First-principles data

formula, space group, case, theory, result, measured
gamma-Si3N4, Fd-3m, -, PBE0@PBE, computed bandgap 5.36 eV, band gap = 5.05 eV
ScCu₂, "I4/mmm, No. 139", at 10 gigapascals, PBEsol, mean atomic volume 13.5 Å^3/atom, -